{"compound": "Ca2Nb2O7", "space_group": "C2/m", "method": "PBEsol", "heat of formation [eV per atom]": -3.02, "measured": "Ca2Nb2O7 (P21): formation enthalpy -3346 kJ/mol, or -3.153 eV/atom (298.15 K)"}